Simulation summary

Within sX-LDA, FeO4 (I-42m, no. 121) is found to have a calculated band gap of 1.16 eV.

SrCaO2 (R-3m, no. 166) was studied in GGA-PBEsol, where its calculated band gap equals 3.24 eV.

In the lab, BiNiO3 (triclinic distorted perovskite, P-1) shows a band gap of 1.1 eV (powder, soft X-ray emission and absorption). Within PBEsol+DMFT, GdFeO3-type BiNiO3 is found to have a calculated band gap of 0.00 eV.

AlB4NP4 (R3m, no. 160) (at p = 5 GPa) was studied in HISS, where its calculated band gap equals 0.00 eV.

Within WC, Ta3CrW2C3 (P3m1, no. 156) is found to have a calculated band gap of 0.00 eV.

Pb3Ge5 (R3m) was studied in r²SCAN, where its calculated band gap equals 0.00 eV.

Within HSE, Sr2ZnO2I2 (C2/m) is found to have a calculated band gap of 4.57 eV.

Pb3Hg2SSe4 (R3m) was studied in r²SCAN, where its calculated band gap equals 0.34 eV.